Calculations on RuIrNi4Al2C (P4/mmm) (+3.6% uniaxial strain along [110]) with SevenNet-0 (machine-learned potential) yield a volume of 11.9 Å³ per atom.
With PBEsol, we obtain for MgPd₅Cu₂ (No. 139) an elastic tensor component C33 of 191.9 GPa, an elastic tensor component C44 of 90.57 GPa, a Voigt-Reuss-Hill Poisson ratio ν_VRH of 0.358, a polycrystalline longitudinal sound velocity of 4.816 km/s, a polycrystalline shear wave velocity of 2.264 km/s and an elastic Debye temperature θ_D of 315.0 K.
Calculations on molybdenum digermanide (No. 180) with LDA yield a volume of 14.5 Å³ per atom. When MoGe2 (Pnma) is measured, the volume is 15.65 Å³/atom (diffraction).
With LDA, we obtain for Ti₂Sn₂S₅Se₃ (No. 156) a computed energy gap of 0.00 eV.
Calculations on Sc₂SeTe₂ (No. 166) ((0001) biaxial strain, ε = +0.8%) with LDA yield a volume of 25.7 Å³ per atom.
With PBEsol, we obtain for AuZn₅Ga₄ (No. 166) a volume of 15.8 Å³ per atom.
With PBEsol, we obtain for BaSrZr₂O₆ (No. 38) ((100) biaxial strain, ε = +2%) a computed energy gap of 3.28 eV.
Calculations on Cu3Ge (Pm-3m) with MS1 yield a volume of 12.2 Å³ per atom.
With LDA, we obtain for YAuSi (P63/mmc) a formation energy of -0.92 eV atom⁻¹.
Calculations on Rb2SiSb2 (Ibam) (+1% biaxial strain in the (010) plane, other dimensions held) with LDA yield a computed energy gap of 0.50 eV.
With r²SCAN, we obtain for HfAg (No. 129) ([100]–[001] shear strain: +2.25%) a reflectivity R(λ = 589 nm) of 55.20 %, a refractive index at 589 nm of 3.825, an extinction coefficient at 589 nm of 3.297, a refractive index at 193 nm of 1.773 and an extinction coefficient at 193 nm of 1.783.
Calculations on Rb₃ClBr₂ (No. 164) (with the lattice vectors of Cs₃ClBr₂) with GW (G₀W₀@HSE06) yield a computed minimum direct energy gap of 7.193 eV.
With LDA, we obtain for Sn2Si5C4Ge3 (R3m) (at 1 GPa) a computed energy gap of 0.00 eV.
Calculations on PbHfS₃ (No. 221) with LDA (VWN) yield a computed energy gap of 0.51 eV.
Calculations on Ti₂WCo₃AlGe₂ (No. 6) with PBEsol yield an electronic density of states near the Fermi level (within about 0.2 eV) of 0.774 states/eV per atom, a spin polarization around the Fermi energy of 0.37 % and a largest local magnetic moment (spin contribution) of 0.266 μB.
Calculations on Ta₄ReWMnFe (No. 25) with r²SCAN (remark: doubtful) yield a formation energy of -0.16 eV atom⁻¹.
With HISS, we obtain for orthorhombic SrCuO₂ (-1% [010] uniaxial strain) a magnetic moment of 0.25 Bohr magnetons per atom.
Calculations on Co₂NiCu₂Al₅ (No. 8) with HSE06 (remark: doubtful: it includes the strain energy of another functional's geometry) yield a formation energy of -0.28 eV atom⁻¹.
Calculations on Co7CuN2 (P4/mmm) with r²SCAN yield a volume of 10.2 Å³ per atom.
With PET-OMat-S (machine-learned potential), we obtain for CoIr₄Zn (No. 123) a bulk modulus of 241 GPa.
Calculations on AsOF (P21) with rev-vdW-DF2 yield a lattice constant a of 4.003 Å, a unit-cell edge length b of 4.407 Å, a unit-cell edge length c of 5.633 Å, a density of 3.693 g/cm³, a mean nearest-neighbour (NN) spacing of 1.814 Å and a lattice angle β of the conventional cell of 95.88 deg.
With PBEsol, we obtain for YCo₃ (No. 166) a volume of 13.8 Å³ per atom. When it is measured, the volume is 14.77 Å³/atom (diffraction).
Calculations on LiLa₂RuO₆ (No. 12) with SevenNet-l3i5 (machine-learned potential) yield a formation energy of -2.43 eV atom⁻¹.
Calculations on CuZn2P2O8 (P-1) (-2.4% biaxial strain in the (100) plane) with r²SCAN yield a volume of 10.7 Å³ per atom.
Calculations on MgMnMo₂O₈ (No. 3) ((010) biaxial strain, ε = +0.5%) with r²SCAN yield an electron effective mass m* of 1.49 mₑ.
With MS-B86bl, we obtain for MnIrNiAl (Pmmm) (remark: doubtful: it relaxed to a cell whose proportions differ from the given one's by over 8%) an electronic density of states near the Fermi level (within about 0.2 eV) of 0.389 states/eV per atom, an avg. Fermi velocity v_F of 4.351 10⁵ m/s, a spin polarization around the Fermi energy of 8.01 % and a largest local magnetic moment (spin contribution) of 3.678 μB.
With PBEsol, we obtain for LuNb2Al4 (I4/mmm) (+2% biaxial strain in the (001) plane) an electronic density of states near the Fermi level (within about 0.2 eV) of 0.545 states/eV per atom, a strain energy per atom of 10.79 meV/atom and a half-trace of the in-plane stress tensor (compression negative) of 4.430 GPa.
Calculations on LiCa₂RuO₆ (No. 87) (+0.8% [110] uniaxial strain) with PBEsol yield a magnetic moment of 0.07 Bohr magnetons per atom.
Calculations on BaSb3 (P21/c) (at 8 GPa) with PBEsol yield a volume of 26.8 Å³ per atom.
Calculations on ZnS (P3m1) (+2% biaxial strain in the (10-10) plane, other dimensions held) with r²SCAN yield a computed energy gap of 2.48 eV. Experimentally, unstrained ZnS (phase not stated) has a band gap of 3.68 eV (300 K, direct).
Calculations on La4Co2ZnCd2 (Pm) (-1.5% biaxial strain in the (001) plane) with r²SCAN yield a lattice constant a of 7.435 Å, a unit-cell edge length b of 3.799 Å, a unit-cell edge length c of 8.246 Å, a density of 7.247 g/cm³, a mean nearest-neighbour (NN) spacing of 2.755 Å and a shortest bond length from Cd to its first coordination sphere of 2.932 Å.
With SCAN+rVV10, we obtain for C₂₆H₂₀N₂O₄S₄ (No. 15) (remark: doubtful: the cell isn't fully relaxed) a volume of 10.4 Å³ per atom. Experiment gives it a volume of 11.32 Å³/atom (293 K, diffraction).